| Compound | Space group | Case | Functional | Remark | Result | experiment |
|---|---|---|---|---|---|---|
| Hf4Fe | - | (100) film, about 12 Å thick | r2SCAN meta-GGA | - | calculated band gap 0.00 eV | - |
| Cl6KRb2Rh | P-3m1 | - | r2SCAN+rVV10+SOC | - | calculated smallest direct gap 2.061 eV | - |
| Br2Ca3Cu2O4 | I4/mmm | neutral interstitial calcium, relative to the pure elements, supercell of 33 atoms | DFT-LDA | doubtful: it includes the strain energy of another functional's geometry | defect formation energy -0.89 eV | - |
| Fe2Ni7 | P-31m | neutral Ni-on-Fe antisite, 27-atom cell | r2SCAN meta-GGA | - | mean outward shift of the defect site's first shell of neighbours -0.002 Å; largest shift of a host atom 0.057 Å | - |
| Ag3NbPdPt | Pm | - | PET-MAD-S 1.6 (machine-learned potential) | - | elastic Debye temperature 235.5 K | - |
| TaW5 | C2/m | neutral tantalum-on-tungsten antisite defect (site 1 of 3), 36-atom host supercell | r2SCAN meta-GGA | - | mean outward shift of the defect site's first shell of neighbours 0.019 Å; largest shift of a host atom 0.020 Å | - |
| FeGa3Sr2 | P63/mmc | substitutional aluminum on the iron site, 1 of 6 replaced | r2SCAN meta-GGA | not the ground state; doubtful | substitution energy -0.76 eV | - |
| GeIn6N8Zn | Pm | neutral indium vacancy defect (site 6 of 6), 32-atom host supercell | PBE0 | - | calculated widest gap near the Fermi level 1.759 eV; calculated gap between filled and empty levels 1.759 eV; net spin moment of the cell 3 μB; largest spin moment on one atom 0.684 μB | - |
| RuZr5 | P4/mmm | - | HSEsol | - | density of states within about 0.4 eV of the Fermi level 0.861 states/eV per atom | - |
| BaCuFSe | P4/nmm | - | HISS+SOC | - | calculated band gap 2.93 eV | optical gap = 3.0 eV (at about 300 K) |
| Nb3ReSe8 | Cm | sheet, 2 layers | r2SCAN+D3(BJ) | doubtful | cleavage energy 0.47 J/m² | - |
| Ga4Ni3RuY2 | P-4m2 | substitutional tin on the gallium site (site 2 of 3), 1 of 16 replaced | SG4 | - | density of states within about 0.4 eV of the Fermi level 0.590 states/eV per atom | - |
| CdPbSn2Te4 | C2/m | (010) slab, thickness t = 8.8 Å | DFT (PBEsol) | - | ionization potential 4.45 eV | - |
| As3Cu4GeSr2 | P-4m2 | - | DFT (PBEsol) | - | density of states within about 0.4 eV of the Fermi level 0.308 states/eV per atom | - |
| AlCu4Mg19Pd8 | Cm | - | DFT (PBEsol) | - | density of states within about 0.4 eV of the Fermi level 0.337 states/eV per atom | - |
| Al2Ga3Y | P-3m1 | (11-20) slab, thickness t = 4.5 Å | r2SCAN+SOC | doubtful: it includes the strain energy of another functional's geometry | surface energy 0.95 J/m² | - |
| AuSbSn2 | R3m | (11-20) slab, thickness t = 4.1 Å | BEEF-vdW | doubtful: it includes the strain energy of another functional's geometry | surface energy 0.33 J/m² | - |
| FeTa3 | Pm-3n | substitutional titanium on the tantalum site, 1 of 24 replaced | r2SCAN+SOC | - | density of states within about 0.4 eV of the Fermi level 0.734 states/eV per atom | - |
| CSeY2 | R-3m | - | DFT (PBEsol) | - | volume 19.5 Å³ per atom | - |
| AgSn | I4/m | (101) surface, 8.9 Å film | DFT-LDA | - | work function 4.40 eV | - |
| CoRh | P-3m1 | - | HSE06 hybrid DFT | doubtful: the cells may be in different spin or electronic states, so their differences needn't come from the stated change | net moment 1.26 μB per atom | - |
| Rb2NiH4 | - | (100) film, about 9 Å thick (on the ordered crystal's own axes) | DFT (PBEsol) | - | lattice constant a 5.862 Å; lattice constant b 7.837 Å; height between the outermost atoms 7.800 Å | - |
| Ag2BaSe2SiTe2 | C2 | - | SevenNet-l3i5 (machine-learned potential) | - | lowest optical phonon at the zone centre (negative if imaginary) 21.04 cm⁻¹ | - |
| BaMgO5Y2 | Immm | (100) slab, thickness t = 5.6 Å | HSE06 hybrid DFT | - | ionization potential 4.60 eV | - |